the (110) BaIn$_3$Bi$_2$ surface (C2/m) (10.6 Å film) was studied in GGA-PBEsol, where its density of states within about 0.2 eV of the Fermi level equals 0.414 states/eV per atom. Within GGA-PBEsol, RbSc5Te2Se6 (Cm) is found to have a volume of 26.6 Å³/atom. Within HSE, CsLiMgS$_2$ (I$\bar{4}$m2) is found to have a theoretical smallest direct gap of 4.506 eV and a hole mass (harmonic mean over directions) of 1.525 m_e. Pt$_4$Ti$_3$PdSi$_2$Ge$_2$ (I4mm) was studied in PET-OMat-S (machine-learned potential), where its volume equals 15.9 Å³/atom. A Hg-for-Au substitution (Hg$_{Au}$) in CaAu$_2$In (Fm$\bar{3}$m) (1 in 16) was studied in GGA-PBEsol, where its substitution energy equals 0.26 eV. Within r²SCAN, a neutral Ti vacancy (V$_{Ti}$) (site 1 of 2) in Ti$_2$IrO$_5$ (C2/m) (48-atom cell, from the pure elements) is found to have a formation energy of 3.66 eV. Within HSE, the (010) La$_4$AuBr$_5$ surface (C2/m) (4.1 Å film) is found to have an ionization energy of 2.72 eV. A neutral Os vacancy in OsGa2 (Fddd) (36-atom cell, Ga-rich) was studied in AM05 (remark: doubtful: it includes the strain energy of another functional's geometry), where its formation energy equals 1.25 eV. Within PET-OMat-S (machine-learned potential), Au$_3$Ag$_3$Al$_2$ (P$\bar{6}$2m) is found to have an elastic constant C44 of 35.26 GPa, a Poisson's ratio (Hill average) of 0.371, a longitudinal speed of sound in a polycrystal of 3.587 km/s, a transverse speed of sound in a polycrystal of 1.625 km/s and an elastic Debye temperature of 210.8 K. Within PBEsol+D3(BJ), a Se-for-Te substitution (Se$_{Te}$) (site 1 of 3) in Cd$_2$Hg$_2$STe$_3$ (Pmm2) (1 in 12) (remark: doubtful: it includes the strain energy of another functional's geometry) is found to have a substitution energy of -0.26 eV. In the lab, undoped SrNbNO2 (alloy, I4/mcm) shows a band gap of 1.9 eV (optical absorption edge). A Ge-for-N substitution (Ge$_{N}$) in SrNbNO$_2$ (Ima2) (1 in 6) was studied in HSE, where its theoretical widest gap near the Fermi level equals 0.637 eV and its theoretical gap between filled and empty levels equals 0.000 eV. Within r²SCAN, the (001) BaZnSe$_2$ surface (Pnma) (22.8 Å film) is found to have a theoretical smallest direct gap of 1.943 eV. An As-for-Bi substitution (As$_{Bi}$) in BiBO$_3$ (P2$_1$/c) (1 in 8) was studied in DSH, where its theoretical widest gap near the Fermi level equals 5.524 eV and its theoretical gap between filled and empty levels equals 5.524 eV. the (110) VMoRu surface (P4/nmm) (8.5 Å film) was studied in SOGGA, where its density of states within about 0.2 eV of the Fermi level equals 0.930 states/eV per atom. the (001) CdS surface (P4$_2$/mnm) (10.4 Å film) was studied in GGA-PBEsol, where its surface energy equals 0.47 J/m2. Within LDA, a neutral F vacancy (V$_{F}$) (next to 2 Bi, 8 F, 1 Hg and 1 Na) in NaHgBiF$_6$ (P3) (27-atom cell) is found to have a net spin moment of the cell of 1 μB and a largest spin moment on one atom of 0.657 μB.